Calculated properties

## Ba2SrRuSe6 (I4/m, #87)
mBEEF results
largest spin moment on one atom: 0.001 μB

## Zr6IrSb2 (P-62m, #189), +2.4% (0001) biaxial strain, out-of-plane dimension fixed
GGA-PBEsol results
density of states within about 0.2 eV of the Fermi level: 0.719 states/eV per atom
energy relative to the unstrained cell: 22.32 meV/atom
mean in-plane stress, positive in tension: 6.715 GPa

## KHTeO3 (P-1)
TM results
remark: doubtful: it includes the strain energy of another functional's geometry
formation energy: -1.4 eV/atom

## SrBi2TiO6 (R3, #146)
GGA-PBEsol results
volume: 15 Å³/atom

## β-tin monosulfide (Cmcm, #63)
r²SCAN results
remark: doubtful: it includes the strain energy of another functional's geometry
formation energy: -0.5 eV/atom
observed: SnS (Pnma): formation enthalpy = -105 kJ/mol

## MoSe2 (molybdenum diselenide) (P-6m2, #187), 1.5 GPa
HSE06+D3 results
onset of strong absorption (10 per μm): 2.171 eV
reflectance at 589 nm: 37.88 %
refractive index at 589 nm: 4.186
extinction coefficient at 589 nm: 0.247
refractive index at 193 nm: 2.189
extinction coefficient at 193 nm: 2.311
observed: MoSe2 (2H, P63/mmc) at ambient pressure: refractive index = 4.93 (at 590 nm, Kramers-Kronig reflectivity)

## AuVF6 (R-3, #148)
WC results
lowest optical phonon at the zone centre (negative if imaginary): 61.97 cm⁻¹

## MnRhNiGa (Pmmm, #47)
SevenNet-0 (machine-learned potential) results
bulk modulus: 139 GPa

## C16H24F4CuN2 (C2, #5)
HSE06+D3 results
theoretical band gap: 4.4 eV

## Hf4V2Ge5 (Ibam, #72)
GGA-PBEsol results
formation energy: -0.7 eV/atom

## Ti2NbSn (P42/mmc, #131)
GGA-PBEsol results
density of states within about 0.4 eV of the Fermi level: 1.396 states/eV per atom
spin polarisation near the Fermi level: 0.37 %
highest zone-centre vibration of the computed cell: 299.2 cm⁻¹
largest spin moment on one atom: 0.102 μB

## Pu4YCo3 (I4/mcm, #140)
BEEF-vdW results
remark: doubtful
volume: 22 Å³/atom

## MgZr2ScRu2 (P4mm, #99)
vdW-DF results
theoretical band gap: 0.0 eV

## MgCdC2N4 (R-3m, #166)
GGA-PBEsol results
bulk modulus: 99 GPa

## moganite (silica), -1.6% biaxial strain parallel to (010)
HSE results
theoretical smallest direct gap: 8.057 eV
observed: unstrained SiO2 (P42/mnm): optical gap = 8.75 eV (single crystal, 290 K, optical absorption threshold)

## Ca2MgGeN (P4/mmm)
SevenNet-l3i5 (machine-learned potential) results
lowest optical phonon at the zone centre (negative if imaginary): 43.20 cm⁻¹

## YIn3Ge4O14 (R-3m)
MACE-MPA-0 (machine-learned potential) results
formation energy: -2.0 eV/atom

## TaNbPd (P4/nmm, #129)
PET-OMat-S (machine-learned potential) results
volume: 17 Å³/atom

## SnGe (P63mc, #186)
GGA-PBEsol results
bulk modulus: 53 GPa

## Mn7CuO8 (P4/mmm, #123)
MACE-MPA-0 (machine-learned potential) results
remark: not the ground state
lowest optical phonon at the zone centre (negative if imaginary): 76.65 cm⁻¹

## chalcopyrite copper aluminum ditelluride, +3% biaxial strain parallel to (001)
GLLB-SC results
electron effective mass: 0.13 m_e

## KLuO2 (R-3m, #166)
MS-PBEl results
theoretical smallest direct gap: 4.059 eV

## Pd5AuBi4 (Immm, #71)
AM05 results
density of states within about 0.2 eV of the Fermi level: 0.458 states/eV per atom

## Sr2IrPt3Al4 (P-4m2)
PET-OMAD-S (machine-learned potential) results
shear modulus (Hill average): 37.51 GPa
Young's modulus (Hill average): 100.6 GPa
elastic constant C11: 149.5 GPa
elastic constant C12: 72.55 GPa
elastic constant C13: 88.64 GPa
elastic constant C33: 149.6 GPa